Simulation summary

Within r2SCAN+D3(BJ), Janus SnSSe (P3m1, trigonal) (uniaxial strain ε = +1% along [11-20]) is found to have an energy relative to the unstrained cell of 0.801 meV/atom and a uniaxial stress, positive in tension of 1.064 GPa.

CaSrGe (F-43m) was studied in GGA-PBEsol (remark: without LO-TO splitting), where its highest zone-center phonon equals 157 cm⁻¹.

PbRuF6 (R-3) was studied in r²SCAN, where its magnetic moment equals 0.25 μB per atom.

Within DFT-LDA, LaYO2H2 (P-4m2) (1 + 1 superlattice) is found to have an elastic Debye temperature of 494.8 K.

RbKPdBr2Cl2 (P2/m) was studied in HSE, where its formation energy equals -1.48 eV per atom.

Within r²SCAN, orthorhombic In<sub>5</sub>As<sub>2</sub>Sb<sub>3</sub> (Imm2, orthorhombic) ((001)-plane biaxial strain: -3%) is found to have a lattice constant a of 4.378 Å, a lattice constant b of 21.91 Å, a lattice constant c of 6.557 Å, a density of 5.750 g/cm³, a mean distance to the nearest neighbour of 2.698 Å and a shortest distance from In to its first shell of neighbours of 2.634 Å.

Within GW (G₀W₀@HSE06), MgSnBr6 (R-3) (+3% biaxial strain in the (0001) plane, other dimensions held) is found to have a theoretical band gap of 3.16 eV.

Within HSE, tetragonal ScGa<sub>2</sub>AlN<sub>4</sub> (P-4m2, tetragonal) ((110) in-plane biaxial strain of -3%, no out-of-plane cell relaxation) is found to have a theoretical band gap of 3.82 eV.

Within optB86b-vdW, orthorhombic In<sub>2</sub>TlAl<sub>2</sub>Sb<sub>5</sub> (Imm2, orthorhombic) (pressure: 1.5 GPa) is found to have a theoretical band gap of 0.00 eV.

Within HSE, famatinite InGa<sub>3</sub>As<sub>4</sub> is found to have a theoretical band gap of 0.94 eV. Experiment gives In0.25Ga0.75As (alloy, F-43m) a band gap of 1.18 eV (film, strained on GaAs, optical measurement).

Within GGA-PBEsol, Al2O3 (Cmc21) (+3% biaxial strain in the (001) plane) is found to have a lowest optical phonon at the zone centre (negative if imaginary) of 170.8 cm⁻¹, a mean lattice thermal conductivity at 300 K of 35.33 W/(m K) and a mean lattice thermal conductivity at 300 K with a single isotope of each element of 35.40 W/(m K). As measured, unstrained Al2O3 (R-3c) has a thermal conductivity of 30 W/(m K) (300 K).

orthorhombic NbAu<sub>3</sub> (Pmmn, orthorhombic) was studied in PBEsol+DMFT, where its largest lasting moment of a d shell in the paramagnet equals 0.135 μB, its largest instantaneous moment of a d shell equals 1.810 μB and its mass enhancement of the quasiparticles equals 1.137.

Within AM05, ZrMn2Co2Cu (Imm2) (remark: not the ground state; doubtful: it includes the strain energy of another functional's geometry) is found to have an energy of mixing from ZrCo4Cu and ZrMn4Cu in the F-43m structure of 1.799 meV/atom.

Within GGA-PBEsol, monoclinic Ba<sub>2</sub>SeS<sub>2</sub> (C2/m, monoclinic) is found to have a static dielectric constant of 19.9.

Cu5Ge (C2/m) was studied in GGA-PBEsol, where its bulk modulus equals 156 GPa.

trigonal Sr<sub>2</sub>Ni<sub>3</sub> (P-3m1, trigonal) was studied in PET-OMat-S (machine-learned potential), where its bulk modulus equals 45 GPa.